Computed values

BAl2As2Sb (I-4m2) by GGA-PBE → ΔE_f 0.04 eV/atom
antifluorite Li2Te (Fm-3m), +2.4% uniaxial strain along [111] by GGA-PBEsol → m_h* (harmonic average over directions) 0.455 m₀, polycrystalline shear modulus in the Voigt-Reuss-Hill approximation 18.42 GPa, E_VRH 44.55 GPa, strain energy E_s 1.991 meV atom⁻¹, axial stress under uniaxial loading (tensile positive) 1.184 GPa
NaHg2 (Fd-3m) by LDA → average volume per atom 23.7 Å³ per atom [observed: NaHg2 (P6/mmm): volume 23.58 Å³/atom (diffraction)]
aluminum diboride (P6/mmm) by PW91 → calculated band gap 0.00 eV
L21 ScPd2Al by GGA-PBEsol → stiffness matrix element C44 58.05 GPa, Poisson's ratio from the Hill-averaged bulk and shear moduli 0.368, longitudinal acoustic velocity (polycrystalline average) 5.178 km/s, transverse elastic wave velocity in the polycrystal 2.369 km/s, Debye temperature Θ_D from the average sound velocity 317.6 K
alpha-boron by GGA-PBEsol → m_h* (harmonic average over directions) 0.279 m₀ [observed: B (β-rhombohedral, R-3m): hole mass 1.8 m_e]
MgZn2O3 (I4/mmm) by GGA-PBEsol → lowest optical-branch frequency at the BZ center (negative for an imaginary mode) 126.3 cm-1, isotropic average of the lattice thermal conductivity tensor at room temperature 11.78 W/m·K, κ_lat ⊥ c at room temperature 12.77 W/m·K, κ_l,avg (300 K, no isotope scattering) 11.94 W/m·K
AlIn3P4 (P-43m) by PET-OMAD-S (machine-learned potential) → longitudinal acoustic velocity (polycrystalline average) 5.102 km/s, transverse elastic wave velocity in the polycrystal 2.732 km/s, Debye temperature Θ_D from the average sound velocity 314.7 K